Calculations on rhombohedral GdYPt$_2$Sn$_2$ intermetallic [R3m, no. 160] with hybrid DFT (HSE06) yield a net magnetization of 1.3 μB per atom.
With DFT (PBEsol), we obtain for monoclinic hafnium niobium molybdenum nitride Hf$_3$Nb$_2$Mo$_3$N$_8$ [Pm, no. 6] (+3% strain along the [100] axis, no transverse cell relaxation) an average DOS within approximately ±0.4 eV of the Fermi level of 0.408 states/eV per atom, an elastic strain energy of 13.01 meV per atom and a σ$_{uniaxial}$ (tensile > 0) of 12.93 GPa.
With DFT (PBEsol), we obtain for a sheet of CaMg2Br6 a ΔH$_f$ of -1.8 eV per atom.
Calculations on tetragonal cesium silver iron chloride [P4/mmm, no. 123] with SevenNet-0 (machine-learned potential) yield a single-crystal elastic constant C44 of 8.95 GPa.
Calculations on monoclinic GeSi$_2$N$_4$ [Pm, no. 6] with DFT (PBEsol) yield a theoretical band gap E$_g$ of 3.3 eV.
Calculations on orthorhombic ordered In$_{0.5}$Al$_{0.5}$P$_{0.5}$As$_{0.5}$ [Pmm2, no. 25] (lattice fixed to that of InAlPSb) with DFT (PBE) yield a Debye temperature from elastic constants of 316.3 K.
Calculations on rhombohedral CdMnSeTe [R3m, no. 160] (FM) with DFT (PBEsol) yield a ΔH$_f$ of -0.2 eV per atom.
Calculations on monoclinic WNi$_3$GeSi$_3$ [Pm, no. 6] with DFT (PBEsol) yield a mean bond length between the W site and its 12 nearest neighbours of 2.711 Å.
Calculations on a freestanding sheet of ScSbSe$_2$Te (in-plane strain: +1%, biaxial) with RPBE yield an elastic strain energy of 1.381 meV per atom and an average in-plane stress (tensile positive) of 0.834 N/m.
With DFT (PBE), we obtain for tetragonal lanthanum lutetium aluminum oxide LaLuAl$_2$O$_6$ [P4/mmm, no. 123] a ΔH$_f$ of -3.2 eV per atom.
With SCAN, we obtain for monoclinic tantalum niobium telluride TaNbTe$_5$ [Pm, no. 6] an average DOS within approximately ±0.2 eV of the Fermi level of 0.687 states/eV per atom.
With PET-MAD-S 1.6 (machine-learned potential), we obtain for Sc5In2N7 [Immm] (Immm order with 43% unlike pairs) an atomic volume of 12 Å3/atom.
Experiment gives unstrained GaAs (F-43m) a density of 5.32 g/cm³ (semi-insulating). Calculations on ZB gallium arsenide (biaxial ε$_∥$ = -0.8%, (001) plane) with DFT (PBE) yield a crystal density of 5.108 g/cm3, an average distance from each atom to its closest neighbor of 2.481 Å, a shortest Ga nearest-neighbour distance of 2.481 Å, a distance from gallium to the furthest atom in its first coordination sphere of 2.481 Å and a lattice strain perpendicular to the (001) planes of 0.666 %.
Calculations on hexagonal ordered Hg$_{0.5}$Zn$_{0.5}$Se [P6$_3$mc, no. 186] with DFT (PBE) (remark: doubtful) yield a G$_{VRH}$ of 17.27 GPa, a polycrystalline Young's modulus (Hill) of 46.20 GPa, a single-crystal elastic constant C11 of 68.10 GPa, a single-crystal elastic constant C12 of 38.51 GPa, a single-crystal elastic constant C13 of 31.89 GPa and a single-crystal elastic constant C33 of 87.84 GPa.
With DFT (r2SCAN), we obtain for tetragonal MnFePt$_6$ intermetallic [P4/mmm, no. 123] a ΔH$_f$ of -0.4 eV per atom.
Calculations on tetragonal strontium iron zirconium oxide SrFe$_2$ZrO$_6$ [P4/mmm, no. 123] with DFT (PBE) yield an average DOS within approximately ±0.2 eV of the Fermi level of 0.535 states/eV per atom, a spin polarization P close to the Fermi level of -64.15 % and a largest on-site spin moment of 2.205 Bohr magnetons.
In experiments on unstrained MnZn (Pm-3m), the volume is 14.47 Å³/atom (diffraction). Calculations on MnZn [Pm-3m] (+1% biaxial strain in the (110) plane) with DFT (PBEsol) yield an atomic volume of 13 Å3/atom.
Calculations on Sn3As4 [P63/m] with PET-MAD-S 1.6 (machine-learned potential) yield an atomic volume of 33 Å3/atom.
Calculations on Heusler FeCo$_2$Ge with DFT-LDA (remark: doubtful) yield an average DOS within approximately ±0.2 eV of the Fermi level of 1.189 states/eV per atom and a spin polarization P close to the Fermi level of -63.77 %.
Calculations on monoclinic K$_6$Si$_2$O$_7$ [P2$_1$/c, no. 14] (uniaxial strain ∥ [010]: +1.6%) with PET-OMAD-S (machine-learned potential) yield an elastic strain energy of 0.756 meV per atom and a σ$_{uniaxial}$ (tensile > 0) of 0.867 GPa.
Calculations on tetragonal cesium potassium chromium fluoride Cs$_2$KCrF$_7$ [P4/mbm, no. 127] with DFT (r2SCAN) yield a net magnetization of 0.2 μB per atom.
Calculations on H4 Ni1 Pt1 Rb4 [P4/mmm] (using the K4PtNiH4 cell parameters) with DFT (PBEsol) (remark: doubtful: the gap is so narrow that the bands may be inverted) yield a direction-averaged hole mass m$_h$ (harmonic mean) of 2.845 m_0.
With DFT (PBE), we obtain for HfTi2Nb2N5 [R3m] a lattice constant a of 3.090 Å, a cell parameter along the c axis of 38.12 Å, a crystal density of 8.377 g/cm3 and an average distance from each atom to its closest neighbor of 2.182 Å.
Calculations on rhombohedral cadmium zinc sulfide Cd$_5$Zn$_2$S$_7$ [R3m, no. 160] with DFT-LDA yield an electron effective mass m* of 0.11 m_0.
Calculations on a freestanding sheet of MoSSe with GLLB-SC yield a theoretical direct gap E$_g$,dir of 2.326 eV.
Calculations on trigonal ordered WS$_{0.25}$Se$_{1.75}$ [P3m1, no. 156] (biaxial ε$_∥$ = +0.8%, (0001) plane) with DFT-LDA yield a direction-averaged hole mass m$_h$ (harmonic mean) of 1.006 m_0.
Calculations on C15 EuPd$_2$ with DFT (PBE) (remark: doubtful) yield an average DOS within approximately ±0.2 eV of the Fermi level of 1.364 states/eV per atom and a spin polarization P close to the Fermi level of 65.24 %.
Calculations on tetragonal lanthanum yttrium aluminum oxide LaYAl$_2$O$_6$ [P4/mmm, no. 123] (+1.5% shear, axes [110] and [001]) with DFT (PBE) yield an average distance from each atom to its closest neighbor of 2.035 Å, a shortest La nearest-neighbour distance of 2.667 Å and a distance from lanthanum to the furthest atom in its first coordination sphere of 2.704 Å.
With GW (G0W0 from PBE), we obtain for rhombohedral NaAsNF [R3m, no. 160] a theoretical band gap E$_g$ of 2.5 eV.
Experimentally, unstrained Nb3Os (Pm-3n) has a band gap of 0 eV (a metal, no gap). Calculations on Cr3Si-type Nb$_3$Os (uniaxial strain ∥ [001]: -1%) with DFT (PBE) yield a theoretical band gap E$_g$ of 0.0 eV.
With PET-OMAD-S (machine-learned potential), we obtain for rhombohedral gold scandium oxide AuScO$_2$ [R$\bar{3}$m, no. 166] a single-crystal elastic constant C44 of 14.42 GPa and a ν (Hill average) of 0.381.
With vdW-DF, we obtain for rhombohedral silver lutetium sulfide AgLuS$_2$ [R$\bar{3}$m, no. 166] (lattice fixed to that of KLuS$_2$) an electron effective mass m* of 0.21 m_0.